Au-Pd compound AuPd (space group Pmmn, #59) | HSE06 hybrid DFT | calculated bandgap 0.00 eV
VRh7 (space group Fm-3m) | rev-vdW-DF2 | mean atomic volume 13.6 A^3/atom
MgZr3N (space group Pmmm), -1.2% biaxial strain in the (100) plane | r2SCAN meta-GGA | unit-cell parameter a 3.348 Å | unit-cell parameter b 4.373 Å | length of lattice vector c 6.412 Å | density ρ 5.517 g/cc | nearest-neighbor distance averaged over all atoms 2.418 Å | min. Zr–1NN distance 2.187 Å
cesium actinium fluoride CsAcF4 (space group P4/mmm, #123) | PBEsol+SOC (remark: without LO-TO splitting) | highest optical phonon frequency at Γ 348 cm-1
Mg-Ni-Cu compound Mg2NiCu (space group Fm-3m, #225) | HSE06 hybrid DFT (remark: without LO-TO splitting) | highest optical phonon frequency at Γ 295 cm-1
tritin tetroxide (space group P21/c, #14), +1.2% biaxial strain in the (100) plane | r2SCAN+rVV10 | distance from oxygen to the furthest atom in its first coordination sphere 2.118 Å | strain along the (100) plane normal -0.725 %
BaPb2V6O18 (space group C2), +3% shear strain between [001] and [010] | HSE06 hybrid DFT | calculated Eg (direct) 4.151 eV | strain energy 0.795 meV atom⁻¹ | shear stress σs 0.561 GPa
barium zirconium titanium oxide Ba2ZrTiO6 (space group Fm-3m, #225) | r2SCAN meta-GGA | mean atomic volume 13.7 A^3/atom
ordered Zr2.5Ti0.5Sn (space group I4/mmm, #139) | TM | density of states within about 0.2 eV of the Fermi energy 1.230 states/eV per atom
B2 NiMn, +1.5% uniaxial strain along [111] | MEAM (force field) | mean atomic volume 11.8 A^3/atom; vs observed: unstrained NiMn (Pm-3m): volume 13.23 Å³/atom (diffraction)
TlSe-type KInS2 | GGA-PBEsol | lowest zone-center optical phonon frequency (negative if imaginary) 74.50 cm-1 | ε∞ (isotropic average) 5.149 | polarization-averaged long-wavelength refractive index 2.269 | birefringence n∥ − n⊥ relative to the optic axis 0.320
ordered Ga0.25Al0.75N (space group C2/m, #12), at 4 GPa | r2SCAN meta-GGA | distance from gallium to the furthest atom in its first coordination sphere 2.068 Å | dilatation ΔV/V -1.431 %